Calculated properties

Ga7NP3Bi3 in #160 / PET-OMat-S (machine-learned potential) / lowest optical phonon frequency at Γ (imaginary shown as negative): 19.31 cm-1
Ag2HfP2 in P-3m1 / PET-MAD-S 1.6 (machine-learned potential) / lowest optical phonon frequency at Γ (imaginary shown as negative): 73.65 cm-1
WPt5 in P-62m, +1% uniaxial strain along [1-100] / SevenNet-0 (machine-learned potential) / lowest optical phonon frequency at Γ (imaginary shown as negative): 60.82 cm-1
ordered Rb0.5K0.5Br in #225 / DFT-PBEsol / lowest optical phonon frequency at Γ (imaginary shown as negative): 79.84 cm-1
MnIn2S2Se2 in #1 / DFT-HSE06 / lowest optical phonon frequency at Γ (imaginary shown as negative): 71.72 cm-1
hexagonal TaSi2 / SevenNet-0 (machine-learned potential) / lowest optical phonon frequency at Γ (imaginary shown as negative): 79.38 cm-1
VAg3 in #221, constrained to the VPd3 lattice / DFT-HSE06 / lowest optical phonon frequency at Γ (imaginary shown as negative): 149.7 cm-1
Ba2Ni2In in #166, 2 GPa / DFT-PBEsol / lowest optical phonon frequency at Γ (imaginary shown as negative): 32.46 cm-1
Mn2CSb in #194 / DFT-r2SCAN / lowest optical phonon frequency at Γ (imaginary shown as negative): 31.59 cm-1
RePd2 in Cmcm / CHGNet 0.3.0 (machine-learned potential) / lowest optical phonon frequency at Γ (imaginary shown as negative): 71.58 cm-1
ZnGaAlS2O2 in #5, (001) in-plane biaxial strain of +1% / MACE-MPA-0 (machine-learned potential) / lowest optical phonon frequency at Γ (imaginary shown as negative): 82.15 cm-1
orthorhombic NiGe in #62, biaxially strained by +1.6% in the (010) plane, cell otherwise fixed / MACE-MPA-0 (machine-learned potential) / lowest optical phonon frequency at Γ (imaginary shown as negative): 93.44 cm-1
chalcopyrite MgSiP2 in I-42d, +1% uniaxial strain along [110] / DFT-r2SCAN / lowest optical phonon frequency at Γ (imaginary shown as negative): 133.3 cm-1 / relative permittivity εr (electronic contribution, averaged over directions): 7.730 / directionally averaged long-wavelength refractive index: 2.780; vs experiment: unstrained MgSiP2 (I-42d): electronic permittivity 7.622 (single crystal, along c, ellipsometry)
ordered In0.4Ga0.4Al0.2As in #44 / DFT-r2SCAN / lowest optical phonon frequency at Γ (imaginary shown as negative): 49.35 cm-1 / average κL at 300 K: 15.58 W/m-K / average lattice thermal conductivity of the isotopically pure crystal at 300 K: 15.66 W/m-K
ordered Mg0.5Zn0.5S in #122, +3% uniaxial deformation along [110], cell otherwise fixed / DFT-PBEsol / lowest optical phonon frequency at Γ (imaginary shown as negative): 100.3 cm-1
MnAl5 in #189, (0001) in-plane biaxial strain of +1.5% / PET-OMat-S (machine-learned potential) / lowest optical phonon frequency at Γ (imaginary shown as negative): 143.7 cm-1